First-principles data

[PBE] ordered In₀.₅Al₀.₅N [P6̄m2, no. 187], at 16 GPa: mean atomic volume = 12 Å^3/atom
[LDA] hexagonal InGaO3 [P63/mmc]: length of lattice vector a = 3.300 Å, c lattice constant = 11.95 Å, density = 6.854 g/cm³, average distance from each atom to its closest neighbor = 1.974 Å; vs experiment: a = 3.31, c = 12.039 Å (diffraction)
[r2SCAN] SnGeSeTe [R3m, no. 160]: CBM effective mass = 0.23 m0
[PBEsol] ordered Hf₀.₇₅Ti₀.₂₅O₂ [Amm2, no. 38] (remark: doubtful): CBM effective mass = 1.41 m0
[GFN1-xTB (tight binding)] In₃GaAl₂P₆ [P3m1, no. 156]: mean atomic volume = 24 Å^3/atom
[PBEsol] MnVAsSb [P3m1], at 2 GPa: net magnetization = 0.8 μB per atom
[PBE] ferroelectric LiTaO₃ [R3c, no. 161], +1.2% biaxial strain in the (0001) plane: E(ε) − E(0) = 1.855 meV/atom, average in-plane stress (tensile positive) = 2.584 GPa
[PBEsol] TiMoCSi [R3m, no. 160]: mean atomic volume = 13 Å^3/atom